DFT results

[BEEF-vdW] monoclinic Zn₂CuRu (C2/m): electronic density of states near the Fermi level (within about 0.4 eV) = 0.555 states/eV per atom
[DFT (PBEsol)] L11 PtCu (R-3m), Al substituting for Cu, 1 in 16: electronic density of states near the Fermi level (within about 0.4 eV) = 0.498 states/eV per atom
[r2SCAN+rVV10] tetragonal Mo₄Nb (I4/m), substitutional Zr on the Nb site (Zr_Nb), substitution level 1/5: electronic density of states near the Fermi level (within about 0.4 eV) = 0.516 states/eV per atom
[PBEsol+D3] monoclinic Al₄GaP₄As(010) slab (Cm), film 7.8 angstroms in thickness: E_vac − E_VBM = 5.6 eV
[r2SCAN meta-GGA] Au2InSn3 (P-6m2), Zn substituting for Au (next to 1 Au, 1 In and 6 Sn), 1 in 12: cell parameter a = 4.383 angstrom, unit-cell parameter c = 17.95 angstrom, average nearest-neighbor distance at the 8-coordinate dopant site = 2.837 angstrom, relative variation of the volume per atom = -0.402 %
[PBEsol+DMFT] B11 TiAg (P4/nmm), Ta substituting for Ti, 1 in 16: highest long-lived on-site d-electron moment in the paramagnetic (PM) phase = 0.119 μ_B, largest instantaneous d-shell magnetic moment = 1.672 μ_B
[HSEsol] tetragonal NiCo₂ScC (P4/mmm), neutral Co on the Sc site (Co_Sc), calculated in a cell of 30 atoms: electronic density of states near the Fermi level (within about 0.4 eV) = 0.163 states/eV per atom, spin polarization around the Fermi energy = -21.44 %, total spin magnetic moment of the cell = 24.37 μ_B, maximum local spin moment = 2.333 μ_B
[SOGGA] orthorhombic Ru₂YCP(100) slab (Cmcm), film 3.7 angstroms in thickness: electronic density of states near the Fermi level (within about 0.2 eV) = 0.524 states/eV per atom
[r2SCAN meta-GGA] K3NbSe2Te2 (Fmm2), (110) surface, 8.1 Å film: surface energy γ = 0.2 J m-2
[DFT (PBEsol)] triclinic AuAg₃O₆ (P1): V/N = 13 Å³/atom
[DFT (PBEsol)] hexagonal InCo (P6/mmm): V/N = 17 Å³/atom
[DFT (PBEsol)] tetragonal Zn₃RuHf₄(110) slab (P4/mmm), film 6.9 angstroms in thickness: WF = 4.3 eV
[SevenNet-0 (machine-learned potential)] orthorhombic TiSb₂P₂ (Amm2) (remark: doubtful: it relaxed to a cell whose proportions differ from the given one's by over 8%): formation enthalpy = -0.3 eV atom⁻¹
[HSE06 hybrid DFT] orthorhombic Al₃Ga₂As₄Sb(010) slab (Imm2), film 6.1 angstroms in thickness: E_vac − E_VBM = 5.2 eV
[HSEsol] monoclinic Ir₇Co₄Fe (P2/m): magnetization M = 1.1 Bohr magnetons per atom
[HSE06@PBE] hexagonal BiTeCl (P6₃mc), free-standing 2D crystal, number of layers: 3: computed min. direct gap = 1.046 eV [lab value: BiTeCl (P63mc): band gap = 0.77 eV (an absorption edge that doping may raise slightly, at 5 K, by infrared transmission, on thin flakes)]